niobium dioxide (NbO2) (P2_1/c) / r²SCAN / density ρ 5.89 g/cm^3 / E_hull (compound itself excluded from the hull) 10 meV per atom / cohesion energy 6.82 eV per atom [observed: NbO2 (tetragonal, I41/a): density 5.9 g/cm³ (theoretical density), cohesive energy 6.9272 eV per atom (0 K)]
gadolinium oxycarbonate (Gd2O2(CO3)) (Pnma) / an estimate of Ce³⁺'s light (PBEsol ΔSCF and a learned potential's force constants, scaled to measurement) / estimated photon energy of 5d → 4f emission from trivalent cerium 3.10 eV
N6H24Tl3Mg8RuF27 (P1), element: H / the filling of voids (r2SCAN) / inserted H per f.u. 1
Co4Fe5Si (R-3m) / r²SCAN / density ρ 8.05 g/cm^3 / E_hull (compound itself excluded from the hull) 11 meV per atom / cohesion energy 4.95 eV per atom / total DOS at the Fermi energy 0.20 per eV per atom
NbTaHfScC4 (P2/m), (10-1)-oriented surface / r²SCAN / surface energy 1.66 J m⁻²
ZnCuNaTe2 (P3m1) / HSE / mean atomic volume 26.1 Å3/atom
MgCu2SiTe4 (Pc) / r2SCAN+rVV10 / elastic shear modulus 22 GPa / tensile modulus 58 GPa
MgPt(BO3)2 (R-3) / r²SCAN / elastic shear modulus 92 GPa / tensile modulus 232 GPa
In2Pt2O7 (Fd-3m) / HSE / calculated energy band gap 3.83 eV
Ga3CuNi4 (Im-3m) / r²SCAN / mean atomic volume 11.6 Å3/atom
GaCo15Zn7CaS32 (R3m) / r²SCAN / bulk elastic modulus 109 GPa
CuP3O8 (P-1) / r2SCAN+rVV10 / calculated energy band gap 1.88 eV
smithsonite (ZnCO3) (R-3c) / GW (G0W0@r2SCAN) / calculated energy band gap 6.93 eV
TlHf2S4 (P2/c), (100) surface / r²SCAN / work function 2.94 eV
WTiN2 (Pnma) / r²SCAN / mean atomic volume 9.7 Å3/atom
TaHfSe4 (P2/m) / r2SCAN+rVV10 / exfoliation energy per unit area 21.2 meV Å⁻²
alpha-LiGaO2 (R-3m) / GW (G0W0@r2SCAN) / calculated energy band gap 6.87 eV [observed: LiGaO2 (orthorhombic, Pna21): band gap 5.6 eV]
Ba2CeN2 (P4/nmm) / r2SCAN+rVV10 / density ρ 5.36 g/cm^3 / E_hull (compound itself excluded from the hull) 133 meV per atom / cohesion energy 4.63 eV per atom
CsRuIrAs2 (I-4m2) / r²SCAN / elastic shear modulus 32 GPa / tensile modulus 81 GPa
V2Ca4O9 (P-1) / r2SCAN+U / magnetic moment 0.00 μB per atom
SnCaNaON (P6_3mc) / r2SCAN+rVV10 / magnetic moment 0.00 μB per atom
GaZn4Ni4LiGe2 (Imma) / r2SCAN+rVV10 / elastic shear modulus 52 GPa / tensile modulus 137 GPa
BaZn(PO4)F (P1) / HSE / calculated lowest direct bandgap 6.44 eV
KNa5(C2O4)3 (P-1) / r2SCAN+rVV10 / mean atomic volume 11.9 Å3/atom